PdC10N2H8I2Cl2 (P-1): calculated and measured properties

Volume
- calculated, r²SCAN+rVV10: 13.47 Å³/atom
- experiment: 13.85 Å³/atom (150 K, diffraction)